{"compound": "wurtzite AlN", "space_group": "P63mc", "method": "DFT-PBEsol", "minimum optical phonon frequency ω_min at the Γ point (imaginary modes negative) [cm-1]": 235.5}
{"compound": "WC-type MoP", "method": "MACE-MPA-0 (machine-learned potential)", "minimum optical phonon frequency ω_min at the Γ point (imaginary modes negative) [cm-1]": 197.7}
{"compound": "Mg2Cd4S3Te3", "space_group": "P3m1", "method": "PET-OMat-S (machine-learned potential)", "minimum optical phonon frequency ω_min at the Γ point (imaginary modes negative) [cm-1]": 19.51}
{"compound": "Pb2GeSi", "space_group": "C2/m", "method": "PET-OMat-S (machine-learned potential)", "minimum optical phonon frequency ω_min at the Γ point (imaginary modes negative) [cm-1]": 15.61}
{"compound": "Cs3TaNb2O9", "space_group": "Cmmm", "method": "SevenNet-0 (machine-learned potential)", "minimum optical phonon frequency ω_min at the Γ point (imaginary modes negative) [cm-1]": -314.2}
{"compound": "SnSi3", "space_group": "P-3m1", "system": "-0.5% biaxial strain in the (10-10) plane", "method": "PET-OMat-S (machine-learned potential)", "minimum optical phonon frequency ω_min at the Γ point (imaginary modes negative) [cm-1]": 47.43}
{"compound": "YMgGe", "space_group": "Cmcm", "method": "MACE-MPA-0 (machine-learned potential)", "minimum optical phonon frequency ω_min at the Γ point (imaginary modes negative) [cm-1]": 86.87}
{"compound": "alpha-NiS", "method": "DFT-r2SCAN", "minimum optical phonon frequency ω_min at the Γ point (imaginary modes negative) [cm-1]": 99.66}
{"compound": "orthorhombic SiS2", "space_group": "Ibam", "method": "PET-OMAD-S+D3(BJ) (machine-learned potential)", "minimum optical phonon frequency ω_min at the Γ point (imaginary modes negative) [cm-1]": 91.65}
{"compound": "Zn6S5Te", "space_group": "P3m1", "method": "SevenNet-l3i5 (machine-learned potential)", "minimum optical phonon frequency ω_min at the Γ point (imaginary modes negative) [cm-1]": 26.06}
{"compound": "HfZrO4", "space_group": "P-4m2", "system": "on the lattice of HfTiO4", "method": "DFT-PBEsol", "minimum optical phonon frequency ω_min at the Γ point (imaginary modes negative) [cm-1]": 139.5, "direction-averaged optical dielectric constant": 5.406, "orientationally averaged refractive index in the long-wavelength limit": 2.325, "birefringence (ne − no)": -0.041}
{"compound": "CaSc2TiO6", "space_group": "Imm2", "method": "rigid-ion Morse (force field)", "minimum optical phonon frequency ω_min at the Γ point (imaginary modes negative) [cm-1]": 48.36}
{"compound": "HfPtSe4", "space_group": "P2/m", "method": "PET-OMat-S+D3(BJ) (machine-learned potential)", "minimum optical phonon frequency ω_min at the Γ point (imaginary modes negative) [cm-1]": -60.22}
{"compound": "wurtzite GaP", "space_group": "P6_3mc", "method": "PET-OMat-S (machine-learned potential)", "minimum optical phonon frequency ω_min at the Γ point (imaginary modes negative) [cm-1]": 69.94}
{"compound": "CsCl", "space_group": "Pm-3m", "system": "-4.5% biaxial strain in the (110) plane", "measured": "unstrained CsCl (Pm-3m): electronic permittivity = 2.67", "method": "DFT (LDA)", "minimum optical phonon frequency ω_min at the Γ point (imaginary modes negative) [cm-1]": 100.4, "direction-averaged optical dielectric constant": 3.294}
{"compound": "hexagonal diamond Si", "system": "-1.5% biaxial strain in the (0001) plane", "method": "modified Tersoff (force field)", "minimum optical phonon frequency ω_min at the Γ point (imaginary modes negative) [cm-1]": 188.1}
{"compound": "HgTi3", "space_group": "Pm-3m", "method": "DFT (LDA)", "minimum optical phonon frequency ω_min at the Γ point (imaginary modes negative) [cm-1]": 145.9}
{"compound": "IrSn2", "space_group": "Fm-3m", "method": "DFT-PBE", "minimum optical phonon frequency ω_min at the Γ point (imaginary modes negative) [cm-1]": 139.3}
{"compound": "BiFeO2S", "space_group": "P4mm", "method": "MACE-MPA-0 (machine-learned potential)", "remark": "not the ground state", "minimum optical phonon frequency ω_min at the Γ point (imaginary modes negative) [cm-1]": 106.5}
{"compound": "CdI2-type HfSe2", "method": "PET-OMat-S+D3(BJ) (machine-learned potential)", "minimum optical phonon frequency ω_min at the Γ point (imaginary modes negative) [cm-1]": 88.28}
{"compound": "Zr2V3Mn", "space_group": "R-3m", "method": "MACE-MPA-0 (machine-learned potential)", "minimum optical phonon frequency ω_min at the Γ point (imaginary modes negative) [cm-1]": 124.4}
{"compound": "CdZnO2", "space_group": "R3m", "method": "DFT-r2SCAN", "minimum optical phonon frequency ω_min at the Γ point (imaginary modes negative) [cm-1]": 26.94}
{"compound": "Sn2Zn3SSe4", "space_group": "Cm", "method": "MACE-MPA-0 (machine-learned potential)", "minimum optical phonon frequency ω_min at the Γ point (imaginary modes negative) [cm-1]": -132.3}
{"compound": "RuCoAl2", "space_group": "P4/mmm", "system": "-2.4% biaxial strain in the (001) plane", "method": "DFT-PBEsol", "minimum optical phonon frequency ω_min at the Γ point (imaginary modes negative) [cm-1]": 191.0}